First-principles data

compound  symmetry  case  theory  remark  result  measured
rosiaite-type lead metaantimonate  -  neutral Pb on the Sb site (PbSb), relative to the pure elements, supercell of 27 atoms  PBE  doubtful  E_f 3.74 eV  -
fluorite-type barium chloride  -  -  HSE06@PBE  -  computed bandgap 6.80 eV  -
HfZrVSe6  -  freestanding sheet  PBE  -  mean nearest-neighbor separation 2.609 Å; distance between the outermost atomic planes 3.248 Å; a-axis length 3.658 Å; unit cell dimension b 18.98 Å; avg. distance from Hf to its 6 NNs 2.671 Å; avg. distance from Zr to its 6 NNs 2.685 Å  -
K6MgO4  P63mc  neutral K on the Mg site (KMg), supercell of 44 atoms  r2SCAN  -  computed widest DOS gap near the Fermi level EF 2.340 eV; computed HOMO-LUMO gap 0.000 eV  -
B1 zinc oxide  -  Cr-for-Zn substitution (CrZn), 1 of 16 replaced  PBE  doubtful: the moment doesn't fit the electron count, so bands are partly filled on this k-mesh  net μ_spin per cell 3.037 Bohr magnetons; largest single-site spin moment (m_max) 2.857 Bohr magnetons  -
PdNiZn2  Pmmm  -  PBE  -  E_f -0.39 eV/atom  -
MgS2  R-3m  (11-20) slab, film 7.9 angstroms in thickness  r2SCAN  -  electron affinity χ 3.91 eV  -
indium monosulfide (InS)  -  freestanding sheet  HSE06  -  electron affinity χ 3.98 eV  -
tantalum tetratelluride (TaTe4)  P4/mcc  -  PBEsol  -  cell volume per atom 28.5 Å^3/atom  TaTe4 (P4cc): volume 28.89 Å³/atom (diffraction)
InGa2P3  Cmc21  (1 1 0) slab, film 7.7 angstroms in thickness  r2SCAN  -  γ_surf 0.71 J m⁻²  -
antimony selenide (Sb2Se3)  Pnma  freestanding sheet, 3-layer  r2SCAN+D3(BJ)  -  IP 5.13 eV  Sb2Se3 (orthorhombic, Pbnm setting, Pnma): ionisation energy 5.13 eV ((100) face, XPS valence band edge and secondary electron cut-off)
V2TaNbO8  Pmm2  -  PBEsol  -  E_f -2.51 eV/atom  -
Zr4Pd2O  Fd-3m  -  RPBE  doubtful  near-Fermi-level density of states (DOS, window half-width ≈ 0.4 eV) 0.977 states/eV per atom  -
CaMg7Si4  P-43m  Al-for-Mg substitution (AlMg) (site 1 of 3), 1 of 14 replaced  PET-MAD-S 1.6 (machine-learned potential)  -  substitution energy 0.82 eV  -
GeSiN2O  Cm  (0 1 0) slab, film 8.9 angstroms in thickness  r2SCAN  -  electron affinity χ 4.39 eV  -
VNbN2  P3m1  -  PET-OMAD-S (machine-learned potential)  -  E_f -0.93 eV/atom  -
RbGaF4  I-4m2  (100) surface, 11.1 Å film  PBE  -  IP 8.40 eV  -
lithium carbonate (Li2CO3)  C2/m  -  r2SCAN  doubtful: it includes the strain energy of another functional's geometry  E_f -1.95 eV/atom  Li2CO3 (C2/c): formation enthalpy -1215.9 kJ/mol (298 K)
copper aluminate (CuAl2O4)  Fd-3m  -  MACE-MPA-0 (machine-learned potential)  -  E_f -2.41 eV/atom  formation enthalpy -1824 kJ/mol (powder, DSC of the reaction with CO)
geikielite (magnesium titanate)  -  (0001) slab, film 9.2 angstroms in thickness  LDA  -  IP 6.04 eV  -
CaCl2-type calcium bromide  -  (0 0 1) slab, film 4.3 angstroms in thickness  optB86b-vdW  -  IP 7.49 eV  -
C14 ZrMn2  -  (10-10) slab, film 8.4 angstroms in thickness  PET-OMat-S (machine-learned potential)  -  γ_surf 2.11 J m⁻²  -
Mo2V2S5Se3  P3m1  -  PBE+D3(BJ)  -  near-Fermi-level density of states (DOS, window half-width ≈ 0.4 eV) 0.268 states/eV per atom; spin polarization P close to the Fermi level -18.54 %; largest single-site spin moment (m_max) 0.754 Bohr magnetons  -
2H-germanium  -  -  SevenNet-l3i5+D3(BJ) (machine-learned potential)  -  cell volume per atom 23.1 Å^3/atom  Ge (Fd-3m): volume 22.63 Å³/atom (diffraction)